Computed values

DFT-LDA run on cubic gold niobium selenide (Au3NbSe4) (space group P-43m) finished: calculated smallest direct gap = 0.956 eV
LDA (VWN) run on rhombohedral BiAsSe3 (space group R3m), at 3 GPa finished: calculated band gap = 0.28 eV
PET-OMAD-S (machine-learned potential) run on TaNbC (space group Cm) finished: bulk modulus = 246 GPa
Hartree-Fock run on tetragonal MgZnCdSnSe4 (space group I-4) finished: lowest optical phonon at the zone centre (negative if imaginary) = 48.94 cm⁻¹
HSE06 hybrid DFT run on SrMgCu2Zn2 (space group P-3m1) finished: density of states within about 0.2 eV of the Fermi level = 0.400 states/eV per atom, shear modulus (Hill average) = 24.81 GPa, Young's modulus (Hill average) = 63.82 GPa, elastic constant C11 = 98.90 GPa, elastic constant C12 = 36.75 GPa, elastic constant C13 = 29.54 GPa
r2SCAN meta-GGA run on tetragonal iron lead silicide (Fe6PbSi) (space group P4/mmm) (remark: doubtful: it relaxed to a cell whose proportions differ from the given one's by over 8%) finished: bulk modulus = 146 GPa
SOGGA11 run on monoclinic indium vanadate (space group C2/m) finished: formation energy = -1.79 eV per atom
SevenNet-0 (machine-learned potential) run on ScInCO (space group R-3m) finished: shear modulus (Hill average) = 41.24 GPa, Young's modulus (Hill average) = 109.9 GPa, elastic constant C11 = 201.7 GPa, elastic constant C12 = 69.18 GPa, elastic constant C13 = 68.20 GPa, elastic constant C33 = 171.6 GPa
rVV10 run on trigonal Sn4S5Se3 (space group P3m1) finished: formation energy = -0.41 eV per atom
r2SCAN meta-GGA run on rhombohedral AlBP2 (space group R3m) finished: volume = 16.0 Å³ per atom
r²SCAN50 run on rhombohedral Cd5S2Se2Te (space group R3m) finished: calculated band gap = 3.00 eV
PBEsol+D3(BJ) run on Zn5CdS4Te2 (space group Cm) (remark: doubtful: it includes the strain energy of another functional's geometry) finished: energy of mixing from Zn3S2Te and Cd3S2Te in the Imm2 structure = 11.78 meV/atom
r2SCAN meta-GGA run on LaZrPt2Ge2 (space group P-3m1) finished: volume = 20.2 Å³ per atom
r2SCAN meta-GGA run on rhombohedral Au3NbSe3Te (space group R3m) finished: density = 7.630 g/cm³, mean distance to the nearest neighbour = 2.553 Å, lattice constant a = 8.768 Å, lattice constant c = 10.28 Å, mean distance from the Au site to its 6 nearest neighbours = 2.769 Å
r2SCAN meta-GGA run on orthorhombic Mg2PN3 (space group Cmc2_1) finished: calculated smallest direct gap = 5.081 eV
DFT-LDA run on beta-magnesium silicide, at 3 GPa finished: lowest optical phonon at the zone centre (negative if imaginary) = 280.8 cm⁻¹
r2SCAN meta-GGA run on hexagonal MnIn intermetallic (space group P6/mmm) finished: lowest optical phonon at the zone centre (negative if imaginary) = 53.84 cm⁻¹
MACE-MPA-0+D3(BJ) (machine-learned potential) run on trigonal Mg2Ga2S3Te2 (space group P-3m1) finished: shear modulus (Hill average) = 17.56 GPa, Young's modulus (Hill average) = 45.85 GPa, elastic constant C11 = 90.47 GPa, elastic constant C12 = 38.04 GPa, elastic constant C13 = 14.43 GPa, elastic constant C33 = 56.47 GPa
PET-OMat-S (machine-learned potential) run on tetragonal CaLuRh2 intermetallic (space group P4/mmm) finished: bulk modulus = 83 GPa
SevenNet-l3i5 (machine-learned potential) run on trigonal lithium hexafluorozirconate finished: volume = 11.6 Å³ per atom; vs measured: volume = 11.09 Å³/atom (diffraction)
PET-OMAD-S (machine-learned potential) run on MgSnTe2 (space group R-3m), at 1.5 GPa finished: lowest optical phonon at the zone centre (negative if imaginary) = 51.24 cm⁻¹
r2SCAN meta-GGA run on tetragonal copper niobium antimonide (CuNb2Sb3) (space group P-4m2), +1.5% uniaxial strain along [001] finished: lowest optical phonon at the zone centre (negative if imaginary) = 89.06 cm⁻¹
GGA-PBEsol run on trigonal hafnium niobium carbide (HfNb2C3) (space group P-3m1) finished: formation energy = -0.52 eV per atom
GGA-PBEsol run on orthorhombic Ga2SeTe2 (space group Imm2), at 8 GPa (remark: without LO-TO splitting) finished: highest zone-center phonon = 283 cm⁻¹
optB88-vdW run on monoclinic potassium thallium indium iodide (K2Tl3InI6) (space group C2) finished: calculated smallest direct gap = 2.483 eV
r2SCAN meta-GGA run on tetragonal cupric oxide (space group P4_2/mmc), -2.4% uniaxial strain along [100] finished: lowest optical phonon at the zone centre (negative if imaginary) = 173.2 cm⁻¹
r²SCAN+SOC run on hexagonal lutetium copper silicide (LuCuSi) (space group P6_3mc), +3% biaxial strain in the (0001) plane finished: density of states within about 0.2 eV of the Fermi level = 0.133 states/eV per atom, energy relative to the unstrained cell = 17.57 meV/atom, mean in-plane stress, positive in tension = 5.626 GPa
MACE-MPA-0 (machine-learned potential) run on tetragonal Ag3SbTe4 (space group I-42m) finished: bulk modulus = 35 GPa
DSH run on Sr3CaCl8 (space group Pm-3m) finished: calculated band gap = 8.01 eV
MVS run on trigonal magnesium zinc selenide (MgZnSe2) (space group P3m1), at 1.5 GPa finished: calculated smallest direct gap = 3.187 eV
TM run on Ba2SrO3 (space group Cmcm), at 3 GPa finished: volume = 18.5 Å³ per atom
PET-MAD-S 1.6+D3(BJ) (machine-learned potential) run on rhombohedral tin disulfide (space group R-3m) finished: lowest optical phonon at the zone centre (negative if imaginary) = 24.25 cm⁻¹